DFT results

Calculations on Fe2GeAs in P2_1/c with r2SCAN meta-GGA yield a largest atomic moment of 2.14 μB, a magnetisation of 0.00 T, a size of the spin polarisation at Fermi level of 0.00 % and a lead of parallel spins over the best other order of -58 meV per magnetic atom. Calculations on NdCuO3 in R-3c with r2SCAN+U yield a density of 7.58 g/cm³ and an energy above competing phases of 38 meV/atom. Calculations on MgZnAs4 in P2221 with r2SCAN meta-GGA yield a volume of 22.7 Å³ per atom. Calculations on Y5TaWO12 in C2 with HSE06 hybrid DFT yield a calculated band gap of 2.36 eV. With r2SCAN+rVV10, we obtain for RhIn2Ga in P4_2/mnm a net magnetic moment of 0.00 μB per atom. Calculations on Hf5ZrS8 in Pm with r2SCAN meta-GGA yield a density of 7.71 g/cm³ and a states at Fermi level of 0.116 per eV per atom. With HSE06 hybrid DFT, we obtain for Sr6Ce2O9 in Cmcm a calculated band gap of 2.32 eV. Calculations on Sr7SnN6 in Pbcn with the study of doping limits (r2SCAN, against HSE06's band edges) yield a p-type doping limit above the valence-band top of 1.01 eV. Calculations on NaPd2GaSe4 in P4/nmm with HSE06 hybrid DFT yield a formation energy of -0.69 eV per atom. Calculations on TaVO5 in Pnma with r2SCAN+U+rVV10 yield a formation energy of -2.73 eV per atom. With r2SCAN meta-GGA, we obtain for TiZnGa2 in P4/mmm a formation energy of -0.41 eV per atom. With r2SCAN+rVV10, we obtain for RePt2 (01-12) in P-3m1 a surface energy of 2.54 J/m². With HSE06 hybrid DFT, we obtain for BiMg2GaO6 in R3 a formation energy of -1.87 eV per atom. With r2SCAN+rVV10, we obtain for GdAgMg8Hg22Te32 in Cm a formation energy of -0.41 eV per atom. Calculations on LiSrAlN2 in P21/c with PBEsol ΔSCF, scaled to measurement yield an estimated energy of Ce³⁺'s lowest 4f-5d absorption of 2.07 eV. Calculations on ZnTiN2 (22-1) in Cc with r2SCAN+rVV10 (remark: may be polar) yield a surface energy of 2.04 J/m².